According to SevenNet-l3i5 (machine-learned potential), a freestanding sheet of NbWTe4 has an E_form of -0.27 eV atom⁻¹.

At the PBEsol level, MoPt2-type VPt2 in Immm shows an E_form of -0.57 eV atom⁻¹. Experimentally, it has a formation enthalpy of -111.6 kJ/mol, or -0.3856 eV/atom (direct synthesis calorimetry at 1473 K).

According to LAK, RuCoPtNi in #47 (remark: not the ground state; doubtful: it includes the strain energy of another functional's geometry) has an E_form of -0.05 eV atom⁻¹.

According to PBE, In2PSb in #156 (P3m1 order with 12% unlike pairs) has an E_form of -0.12 eV atom⁻¹.

At the SCAN level, CoPdSi2 in #4 (remark: doubtful: it includes the strain energy of another functional's geometry) shows an E_form of -0.40 eV atom⁻¹.

According to PBE, Sn2S3Te in #156 (remark: doubtful: it includes the strain energy of another functional's geometry) has an E_form of -0.23 eV atom⁻¹.

At the revPBE level, GeTi2VO8 in Cmm2 (remark: doubtful: it includes the strain energy of another functional's geometry) shows an E_form of -2.41 eV atom⁻¹.

At the LDA level, TiNbCu4 in #216 shows an E_form of 0.05 eV atom⁻¹.

At the LAK level, InGaSb2 in R-3m (remark: doubtful: it includes the strain energy of another functional's geometry) shows an E_form of 0.10 eV atom⁻¹.

According to PBE, Cs2InSbBrCl5 in #107 has an E_form of -1.39 eV atom⁻¹.

At the PBEsol level, In3Ga2AlP6 in Cm shows an E_form of -0.31 eV atom⁻¹.

According to PBE, WMoCSi in #156 has an E_form of -0.06 eV atom⁻¹.

According to PBEsol, BaSrZr2O6 in #225 has an E_form of -3.38 eV atom⁻¹.

According to vdW-DF-C09, Pb2BiTaO6 in #53 has an E_form of -1.86 eV atom⁻¹.

At the PET-OMat-S (machine-learned potential) level, LaCuAl3 in #107 shows an E_form of -0.49 eV atom⁻¹.

At the optB88-vdW level, Sn2S3Se in #44 (remark: doubtful: it includes the strain energy of another functional's geometry) shows an E_form of -0.48 eV atom⁻¹.

At the r2SCAN level, Ba2SrTi3O9 in #25 (remark: doubtful: it includes the strain energy of another functional's geometry) shows an E_form of -3.43 eV atom⁻¹.

According to PET-OMat-S (machine-learned potential), Pd3Cd3Sb2 in #6 has an E_form of -0.26 eV atom⁻¹.

According to revPBE, Pb2ZrSnO6 in #99 has an E_form of -1.78 eV atom⁻¹.

At the LDA level, InSn5 in F222 (remark: doubtful: it includes the strain energy of another functional's geometry) shows an E_form of 0.01 eV atom⁻¹.

According to PBEsol, GeSn3O8 in Pmmm has an E_form of -1.41 eV atom⁻¹.

At the r2SCAN level, Pb4Mn4PAs3 in #25 (remark: doubtful: it includes the strain energy of another functional's geometry) shows an E_form of -0.12 eV atom⁻¹.

At the PW91 level, PbCd3Se2Te2 in Cm (remark: doubtful: it includes the strain energy of another functional's geometry) shows an E_form of -0.45 eV atom⁻¹.

At the MS2 level, K2BiAsSnS6 in #143 (remark: doubtful: it includes the strain energy of another functional's geometry) shows an E_form of -0.71 eV atom⁻¹.